First-principles data

[PBE+D3(BJ)] hexagonal MoSSe (P6₃mc, hexagonal) (remark: without LO-TO splitting): ω_max(Γ) = 437 cm⁻¹; vs expt.: MoSSe (Janus 2H-type monolayer, P3m1): highest zone-centre phonon = 441 cm⁻¹ (monolayer, 298 K, Raman)
[DFT (PBE)] trigonal ZnMgSe₂ (P3m1, trigonal), +2.4% biaxial strain parallel to (0001), zero out-of-plane strain (remark: without LO-TO splitting): ω_max(Γ) = 262 cm⁻¹
[r2SCAN meta-GGA] monoclinic AlInSc₄N₆ (C2/m, monoclinic), uniaxially strained by +2% along [001], zero transverse strain (remark: without LO-TO splitting): ω_max(Γ) = 677 cm⁻¹
[DFT (PBEsol)] InBiS2 (P-6m2) (remark: without LO-TO splitting): ω_max(Γ) = 271 cm⁻¹
[GFN1-xTB (tight binding)] Ga4PAs2Sb (Pmm2) (remark: without LO-TO splitting): ω_max(Γ) = 301 cm⁻¹
[r2SCAN meta-GGA] δ′-niobium(III) nitride (P6₃/mmc, hexagonal), (0001) in-plane biaxial strain of +1.6% (remark: without LO-TO splitting): ω_max(Γ) = 648 cm⁻¹
[GFN1-xTB (tight binding)] monoclinic GeSi₅ (P2/m, monoclinic), at 1 gigapascals (remark: without LO-TO splitting): ω_max(Γ) = 455 cm⁻¹
[DFT (PBE)] rhombohedral GaBAsSb (R3m, rhombohedral) (remark: without LO-TO splitting): ω_max(Γ) = 590 cm⁻¹
[MACE-MPA-0 (machine-learned potential)] orthorhombic lead(II) titanate (PbTiO₃) (Amm2, orthorhombic) (remark: without LO-TO splitting): ω_max(Γ) = 587 cm⁻¹; vs expt.: PbTiO3 (tetragonal, P4mm): highest zone-centre phonon = 794 cm⁻¹ (single crystal, A1(LO3) mode, Raman)
[MACE-MPA-0 (machine-learned potential)] gallium monotelluride (GaTe), 2D form (remark: without LO-TO splitting): ω_max(Γ) = 239 cm⁻¹
[r2SCAN meta-GGA] w-boron nitride (remark: without LO-TO splitting): ω_max(Γ) = 1145 cm⁻¹; vs expt.: BN (hexagonal, AA' stacking, P63/mmc): highest zone-centre phonon = 1366 cm⁻¹ (Raman spectroscopy)
[MACE-MPA-0 (machine-learned potential)] monoclinic Nb₂ZrHfO₈ (Cm, monoclinic) (remark: without LO-TO splitting): ω_max(Γ) = 566 cm⁻¹
[PET-OMat-S (machine-learned potential)] tetragonal AlIn₂SbAs₂ (I4̄m2, tetragonal), -3% biaxial strain parallel to (001), zero out-of-plane strain (remark: without LO-TO splitting): ω_max(Γ) = 341 cm⁻¹
[DFT (PBEsol)] trigonal CdMgTe₂ (P3m1, trigonal) (remark: without LO-TO splitting): ω_max(Γ) = 246 cm⁻¹
[MACE-MPA-0 (machine-learned potential)] trigonal Hg₄S₂SeTe (P3m1, trigonal) (remark: without LO-TO splitting): ω_max(Γ) = 231 cm⁻¹
[MACE-MPA-0+D3(BJ) (machine-learned potential)] rhombohedral Al₂Ga₃PAs₄ (R3m, rhombohedral) (remark: without LO-TO splitting): ω_max(Γ) = 359 cm⁻¹